First-principles data

1. TaMnPd6 in P4/mmm, #123: HSE06 V/N 15.1 A^3/atom
2. NbRu5NiAl5 in I-4m2: PBEsol bulk modulus K 218 GPa
3. TiSn2S2Se4 in P3m1, #156, at 3 GPa: HSE06 strong-absorption onset (α = 10 μm⁻¹) 1.726 eV, reflectivity R(λ = 589 nm) 34.44 %, refractive index at 589 nm 3.651, extinction coefficient k at 589 nm 0.801, refractive index at 193 nm 2.289, extinction coefficient k at 193 nm 2.066
4. BaSrRhH5 in Imm2, +2.4% uniaxial strain along [100]: SevenNet-l3i5 (machine-learned potential) V/N 15.3 A^3/atom
5. TaAu5 in P-62m, #189: r2SCAN a-axis lattice constant 4.965 Å, lattice parameter c 4.879 Å, mass per unit volume 18.58 g/cm3, mean distance to the closest neighbouring atom 2.809 Å
6. Sc2SnS4 in Cmcm, #63: PBEsol direction-averaged hole mass mh (harmonic mean) 0.441 m₀
7. NbBAsO in P4/nmm, #129: SCAN computed bandgap 0.00 eV
8. 1T-HfSe2 in P-3m1, +1.12% shear strain between [11-20] and [1-100]: HSE06+D3 mean distance to the closest neighbouring atom 2.655 Å, min. Hf–1NN distance 2.655 Å, longest Hf bond length in the first coordination shell 2.665 Å
9. BeMg3S4 in I-42m, #121: PBEsol computed smallest valence-to-conduction band gap at the same k-point 3.357 eV
10. Ti6PtIn in Pm-3, #200: MACE-MPA-0 (machine-learned potential) bulk modulus K 145 GPa
11. Bi2O2ClBr, sheet, under an in-plane biaxial strain of -2%: SevenNet-l3i5+D3(BJ) (machine-learned potential) (remark: without LO-TO splitting) top zone-centre optical mode 550 cm-1
12. RuRh3Al4 in P4/mmm, #123: HSE06 V/N 13.0 A^3/atom
13. Mn3Pd5 in P4/mmm, #123, collinear AFM, moments changing sign from one (110) plane to the next: r2SCAN V/N 14.8 A^3/atom
14. CaBi2ZrO6 in R3, #146: HSE06 computed smallest valence-to-conduction band gap at the same k-point 4.388 eV, median energy of optical transitions 7.425 eV
15. SiO2 in I4_1/amd, #141, anatase polymorph as input: PBEsol V/N 8.6 A^3/atom [lab value: SiO2 (P3221): volume 12.57 Å³/atom (diffraction)]
16. Pb2LaTaO6 in C2/m, #12: HSE06 average distance from the Pb site to its 5 nearest neighbors 2.594 Å
17. Sr5N2Se2 in C2/m, #12, (001) biaxial strain, ε = -1.5%: HSE06 V/N 26.0 A^3/atom
18. Cs2NaTiCl6 in Fm-3m, #225: PBEsol spin polarization around the Fermi energy 100 %, maximum local spin moment 0.836 μB
19. ZrSO in Pnma, #62: rVV10 (remark: without LO-TO splitting) top zone-centre optical mode 564 cm-1
20. 1T-TaS2 in P-3m1: PBEsol electronic density of states near the Fermi level (within about 0.2 eV) 0.521 states/eV per atom, ⟨vF⟩ 5.152 10⁵ m/s
21. La2Sn2O7 pyrochlore, under uniaxial strain of -3% in the [001] direction: PBEsol direction-averaged hole mass mh (harmonic mean) 0.975 m₀, ΔE vs. the undeformed cell 7.803 meV per atom, uniaxial stress (+ tensile, − compressive) -5.878 GPa
22. Ga5AsSb4 in I-4, #82, (110) biaxial strain, ε = -0.75%: GLLB-SC computed smallest valence-to-conduction band gap at the same k-point 0.359 eV [lab value: unstrained GaAs0.2Sb0.8 (alloy, F-43m): band gap 0.68 eV (polycrystal, 300 K, optical)]
23. BaSrZr2O6 in Amm2, +1% biaxial strain in the (100) plane: PBEsol V/N 14.6 A^3/atom
24. CaCdPH in P63mc, +2% biaxial strain in the (0001) plane: r²SCAN-L direction-averaged hole mass mh (harmonic mean) 0.912 m₀, ΔE vs. the undeformed cell 4.991 meV per atom, mean in-plane stress (negative in compression) 2.126 GPa
25. tetragonal perovskite PbTiO3: MACE-MPA-0 (machine-learned potential) V/N 14.4 A^3/atom [lab value: volume 12.68 Å³/atom (298 K, diffraction)]
26. CaBi4O6Br2 in I4/mmm, #139: r²SCAN+D3(BJ) V/N 18.5 A^3/atom
27. C3H5NS2 in P-1, #2, at 3 GPa: HSE06+D3 longest S bond length in the first coordination shell 1.797 Å, relative change in volume ΔV/V0 -15.49 %
28. Rh3Zn2Sb in P-3m1: HSE12s electronic density of states near the Fermi level (within about 0.2 eV) 0.309 states/eV per atom
29. Ca4P2HBr in R-3m, #166: PET-OMat-S+D3(BJ) (machine-learned potential) minimum optical phonon frequency ω_min at the Γ point (imaginary modes negative) 72.67 cm-1
30. Pb3Si13 in R3m, +3% uniaxial strain along [0001]: r2SCAN V/N 23.7 A^3/atom
31. MnAl2TiO6 in R3, #146: HSE06+BSE (remark: not the ground state) binding energy of the first direct exciton 0.704 eV, first bright exciton energy EX 2.770 eV, refractive index at λ = 589 nm from the Bethe–Salpeter equation 2.263
32. FrCu3S2 in P-3m1, #164: HSE06 conduction-band effective mass 0.46 m₀